Simulation summary

Compound; Space group; System; Theory; Remark; Result; measured
TiTaNb5N7; I4mm; at 2 GPa; PBE; -; "lattice parameter a 3.085 Å; lattice parameter c 31.09 Å; D_calc 8.879 g/cm3; average nearest-neighbor distance ⟨d_NN⟩ 2.163 Å; minimum first-shell distance around Ti 2.061 Å; longest Ti bond length in the first coordination shell 2.182 Å"; -
RuV2TiO6; R3; -; PW91; -; "D(E) averaged from about 0.2 eV below to about 0.2 eV above E_F 0.409 states/eV per atom; spin polarization near the Fermi level 94.63 %; largest local spin magnetic moment μ_spin 1.719 μ_B"; -
Cs2HgGeBr6; P4/mmm; -3% biaxial strain in the (001) plane, other dimensions held; LDA; -; D(E) averaged from about 0.4 eV below to about 0.4 eV above E_F 0.070 states/eV per atom; -
NbTaO5; Immm; external pressure of 4.5 GPa; MACE-MPA-0 (machine-learned potential); -; mean atomic volume 14.0 Å3/atom; -
Sn2Zn3Ag3; Pm; under biaxial strain of +1% in the (010) plane; r2SCAN; -; D(E) averaged from about 0.2 eV below to about 0.2 eV above E_F 0.280 states/eV per atom; -
ScBiO3; R3c; under biaxial strain of -1.5% in the (0001) plane; GW (G₀W₀@PBEsol); -; calculated energy gap 4.03 eV; -
Pt2Sn3; P63/mmc; -; WC; doubtful: it includes the strain energy of another functional's geometry; E_form -0.52 eV per atom; -
TiSe; Pnma; +1.6% strain applied along the [100] axis; PBEsol; -; "lattice parameter a 6.504 Å; b-axis lattice constant 3.394 Å; lattice parameter c 6.123 Å; D_calc 6.233 g/cm3; average nearest-neighbor distance ⟨d_NN⟩ 2.521 Å; minimum first-shell distance around Se 2.521 Å"; TiSe (Pnma): a = 6.462, b = 3.494, c = 6.222 Å (diffraction, on the paper's own axes)
Ta2SeS; P-6m2; -; PBEsol; -; "D_calc 12.23 g/cm3; average nearest-neighbor distance ⟨d_NN⟩ 2.518 Å; lattice parameter a 3.280 Å; lattice parameter c 6.894 Å; mean distance d_avg of the 6 nearest atoms from the Ta site 2.562 Å"; -
VNbO5; Cm; (001)-plane biaxial strain: +1.6%, cell clamped out of plane; rSCAN; -; harmonic mean of the directional hole effective masses 2.147 mₑ; -
Nb4CN3; Cm; -; BLYP; -; D(E) averaged from about 0.4 eV below to about 0.4 eV above E_F 0.340 states/eV per atom; -
ScB3N4; Pmm2; -; rev-vdW-DF2; -; "D_calc 2.607 g/cm3; average nearest-neighbor distance ⟨d_NN⟩ 1.523 Å; lattice parameter a 2.662 Å; b-axis lattice constant 6.244 Å; lattice parameter c 5.111 Å; mean distance d_avg of the 3 nearest atoms from the Sc site 1.850 Å"; -